Computed values

| crystal | symmetry | measured | functional | result |
|---|---|---|---|---|
| Mn3Al2Si3O12 | Ia-3d | a = 11.621 Å (garnet, 298 K, X-ray diffraction) | GGA-PBE | lattice constant a 11.728 Å |
| KV2O4(IO3)3 | Ima2 | a = 14.136, b = 10.201, c = 8.064 Å (293 K, diffraction, on the paper's own axes) | r²SCAN0 | lattice constant a 13.684 Å; lattice constant b 10.222 Å; lattice constant c 8.125 Å |
| GdFeO3 | Pnma | a = 5.596, b = 7.656, c = 5.335 Å (powder XRD, on the paper's own axes) | r²SCAN+rVV10 | lattice constant a 5.602 Å; lattice constant b 7.632 Å; lattice constant c 5.316 Å |
| YbAs | Fm-3m | a = 5.698 Å (NaCl type) | LDA | lattice constant a 5.623 Å |
| rock-salt EuTe | - | a = 6.6 Å (NaCl type, 298 K) | r²SCAN+D4 | lattice constant a 6.532 Å |
| PbB4O7 | Pmn2_1 | a = 10.86, b = 4.463, c = 4.251 Å (293 K, diffraction, on the paper's own axes) | r²SCANh | lattice constant a 10.835 Å; lattice constant b 4.449 Å; lattice constant c 4.238 Å |
| FeSb2O4 | P4_2/mbc | a = 8.612, c = 5.917 Å | B3LYP | lattice constant a 8.862 Å; lattice constant c 6.019 Å |
| Ag2MoI4O14 | C2/c | - | r²SCAN+D3 | lattice constant a 12.491 Å; lattice constant b 5.643 Å; lattice constant c 17.391 Å; cell angle β 99.33 degrees |
| Fe3Al2Si4 | Cmcm | a = 3.669, b = 12.385, c = 10.147 Å (293 K, diffraction, on the paper's own axes) | optB88-vdW | lattice constant a 3.650 Å; lattice constant b 12.246 Å; lattice constant c 10.114 Å |
| CsBa2SnS4Cl | P2_1/c | - | AM05 | lattice constant a 9.981 Å; lattice constant b 8.871 Å; lattice constant c 12.610 Å; cell angle β 91.06 degrees |
| CsYTe3O8 | R-3 | a = 7.377, c = 28.933 Å (298 K, diffraction) | RPBE | lattice constant a 7.573 Å; lattice constant c 30.302 Å |
| Zr2Ag | I4/mmm | a = 3.246, c = 12.004 Å (MoSi2 type) | revPBE+D3 | lattice constant a 3.163 Å; lattice constant c 12.131 Å |
| InF3 | R-3c | a = 5.419, c = 14.43 Å (VF3 type) | vdW-DF2 | lattice constant a 5.357 Å; lattice constant c 14.966 Å |
| PbFeO(BO3) | Pnma | a = 6.984, b = 5.974, c = 8.345 Å (diffraction, on the paper's own axes) | B3LYP | lattice constant a 7.446 Å; lattice constant b 6.054 Å; lattice constant c 8.285 Å |
| CsSmCdSe3 | Cmcm | a = 4.3, b = 15.779, c = 11.201 Å (153 K, diffraction, on the paper's own axes) | RPBE | lattice constant a 4.434 Å; lattice constant b 16.930 Å; lattice constant c 11.553 Å |
| orthorhombic I | - | a = 4.79 Å (oC8, on the paper's own axes) | vdW-DF2 | lattice constant a 7.801 Å; lattice constant b 4.855 Å; lattice constant c 10.010 Å |
| wurtzite GaN | P63mc | a = 3.189, c = 5.185 Å (hexagonal) | rVV10 | lattice constant a 3.236 Å; lattice constant c 5.280 Å |
| Na2Ti3O7 | P2_1/m | - | RPBE | lattice constant a 8.775 Å; lattice constant b 3.840 Å; lattice constant c 9.348 Å; cell angle β 101.73 degrees |
| BaFeF4 | Cmc2_1 | a = 4.24 Å (on the paper's own axes) | revPBE+D3 | lattice constant a 4.341 Å; lattice constant b 15.138 Å; lattice constant c 5.794 Å |
| covellite CuS | P63/mmc | a = 3.79, c = 16.38 Å (covellite type (B18)) | rev-vdW-DF2 | lattice constant a 3.789 Å; lattice constant c 16.405 Å |
| B1 NaF | - | a = 4.62 Å (cubic) | optB86b-vdW | lattice constant a 4.650 Å |
| Mg2Si | Fm-3m | a = 6.39 Å (β, cubic, precipitate phase in Al-Mg-Si alloys) | vdW-DF-cx | lattice constant a 6.351 Å |
| MnP-type RhGe | - | a = 5.704, b = 3.215, c = 6.504 Å (orthorhombic MnP-type, Pnma setting, single crystal X-ray diffraction, on the paper's own axes) | vdW-DF-cx | lattice constant a 5.671 Å; lattice constant b 3.268 Å; lattice constant c 6.440 Å |
| Sc5Ga3 | P6_3/mcm | a = 8.067, c = 6.036 Å (Si3Mn5 type) | r²SCAN+D3 | lattice constant a 8.036 Å; lattice constant c 5.891 Å |
| rock-salt SrO | Fm-3m | a = 5.16 Å (rocksalt, 298 K) | r²SCAN+D4 | lattice constant a 5.149 Å |
| orthorhombic OsB2 | Pmmn | a = 4.685, b = 2.873, c = 4.077 Å (orthorhombic, powder XRD, on the paper's own axes) | RPBE | lattice constant a 2.899 Å; lattice constant b 4.716 Å; lattice constant c 4.105 Å |
| CdCl2 | R-3m | a = 3.854, c = 17.46 Å (hexagonal) | r²SCAN | lattice constant a 3.860 Å; lattice constant c 18.235 Å |
| sulvanite Cu3VS4 | P-43m | a = 5.38 Å (H2_4, diffraction) | HSE06+D3 | lattice constant a 5.315 Å |
| LiI | Fm-3m | a = 6 Å (rock salt, X-ray diffraction) | PBE0 | lattice constant a 5.999 Å |
| chalcopyrite AgGaSe2 | I-42d | a = 5.985, c = 10.9 Å (chalcopyrite, 298 K) | B3LYP | lattice constant a 6.134 Å; lattice constant c 11.271 Å |
| B2 RuGa | Pm-3m | a = 3.01 Å (diffraction) | AM05 | lattice constant a 2.986 Å |
| α-quartz GeO2 | P3121 | a = 4.987, c = 5.652 Å (alpha-quartz type, 300 K, diffraction) | HSE06+D3 | lattice constant a 4.963 Å; lattice constant c 5.651 Å |